compound  space group  system  functional  remark  result  experimental value
hcp Hf  #194  -  vdW-DF2  -  average DOS within approximately ±0.2 eV of the Fermi level 0.842 states/eV per atom  -
TiTa$_{2}$NbO$_{8}$  #71  -  r²SCAN  -  distance from Nb to its farthest first-shell neighbor 2.053 Å  -
MoTiCr$_{2}$N$_{4}$  #10  -  MACE-MPA-0 (machine-learned potential)  -  lowest optical phonon frequency at Γ (imaginary shown as negative) -126.7 cm⁻¹  -
FeCoSi  #164  -1.2% (0001) biaxial strain  GGA-PBE  -  average volume per atom 10.8 Å³ per atom  -
δ-WN  #187  at p = 8 GPa  GGA-PBEsol  -  average volume per atom 9.9 Å³ per atom  WN (P-6m2) at ambient pressure: volume 10.23 Å³/atom (diffraction)
Ga$_{2}$PAs  #156  -  GGA-PBE  doubtful  static ε$_{r}$ 14.3  -
ZnSe  -  -  GGA-PBE  doubtful  static ε$_{r}$ 10.9  static permittivity 8.7
BiSb$_{3}$S$_{6}$  -  2D slab, in the BiSb$_{3}$Se$_{6}$ lattice  HSE06@PBE  doubtful  electron affinity (EA) 5.24 eV  -